Calculated properties

PBE0 gives cubic CsGeI3 a computed direct gap Eg,dir of 1.584 eV. Measurements on CsGeI3 (R3m) find a band gap of 1.6 eV.
AM05 predicts that CdHgV2O7 [C2] has a computed direct gap Eg,dir of 2.302 eV.
GGA-PBEsol predicts that InAl3N4 [No. 6] has a computed direct gap Eg,dir of 1.963 eV.
PBE0@PBE predicts that wurtzite GaN [P63mc] (+1.2% biaxial strain in the (11-20) plane) has a computed direct gap Eg,dir of 3.344 eV. Measurements on unstrained GaN (P63mc) find a band gap of 3.4 eV (bulk).
HSE06@PBE gives zinc-blende BP [No. 216] ([111] axis strained uniaxially by -4.5%) a computed direct gap Eg,dir of 3.763 eV. In the lab, BP (F-43m) shows a smallest direct gap of 4.25 eV (film, photo- and electroreflectance).
GGA-PBE predicts that Pb2SnTiO6 [No. 123] has a computed direct gap Eg,dir of 1.832 eV.
TPSS predicts that Ag3AsS3 [No. 161] (-3.6% biaxial strain parallel to (0001)) has a computed direct gap Eg,dir of 1.304 eV. As measured, unstrained Ag3AsS3 (R3c) has a smallest direct gap of 2.17 eV (optical absorption).
GGA-PBEsol gives defect chalcopyrite CdIn2Te4 ([001] axis strained uniaxially by +0.8%) a computed direct gap Eg,dir of 0.788 eV. Measurements on unstrained CdIn2Te4 (I-4) find a smallest direct gap of 1.25 eV.
GW (G₀W₀@PBE) gives rhombohedral KNbO3 (uniaxial strain ∥ [0001]: +2%, transverse dimensions constant) a computed direct gap Eg,dir of 5.016 eV.
rSCAN gives CuAu-ordered GaAlN2 [P-4m2] a computed direct gap Eg,dir of 3.278 eV.
PBE0 predicts that ZrSnS3Se [No. 156] (pressurized to 4.5 GPa) has a computed direct gap Eg,dir of 2.683 eV.
PBE0@PBE gives GeZr3O8 [No. 38] a computed direct gap Eg,dir of 4.862 eV.
r²SCAN predicts that tetragonal WO3 [No. 129] has a computed direct gap Eg,dir of 0.923 eV. Experiment gives WO3 (P21/c) a smallest direct gap of 3.5 eV (direct optical gap, photoelectrochemical).
GFN1-xTB (tight binding) gives Ge3Si13 [No. 6] (+0.75% biaxial strain parallel to (001)) a computed direct gap Eg,dir of 0.410 eV.
HSE06@PBE predicts that InNbC2 [No. 186] (under biaxial strain of +2.4% in the (11-20) plane, other dimensions fixed) has a computed direct gap Eg,dir of 1.705 eV.
r2SCAN+rVV10 gives rhombohedral Bi2Se3 [No. 166] (+2% biaxial strain parallel to (0001)) a computed direct gap Eg,dir of 0.273 eV. As measured, unstrained Bi2Se3 (tetradymite, R-3m) has a band gap of 0.27 eV (298 K).
AM05 predicts that Na3SbS4 [No. 217] has a computed direct gap Eg,dir of 1.692 eV.
HSE06@PBE gives WMo3S6Se2 [No. 8] (pressurized to 1.5 GPa) a computed direct gap Eg,dir of 1.938 eV.
HSE06@PBE predicts that In3GaP4 [P-43m] has a computed direct gap Eg,dir of 1.557 eV. Experimentally, In0.75Ga0.25P (P63mc) has a band gap of 1.6 eV (nanostructure, 10 K, photoluminescence assigned to band-to-band emission).
PBE+D3(BJ) gives HfZrS4 [No. 10] a computed direct gap Eg,dir of 0.899 eV.
HSE06@PBE predicts that InGaO3 [No. 148] (+1.6% biaxial strain parallel to (0001)) has a computed direct gap Eg,dir of 3.276 eV. As measured, unstrained InGaO3 (β-Ga2O3 type, C2/m) has a band gap of 3.3 eV (approximate).
r²SCAN predicts that MgIr2O4 [No. 227] has a computed direct gap Eg,dir of 1.558 eV.
GGA-PBEsol gives BaSrHf2O6 [No. 225] a computed direct gap Eg,dir of 3.710 eV.
GGA-PBE predicts that KBiHf2O6 [Amm2] has a computed direct gap Eg,dir of 3.963 eV.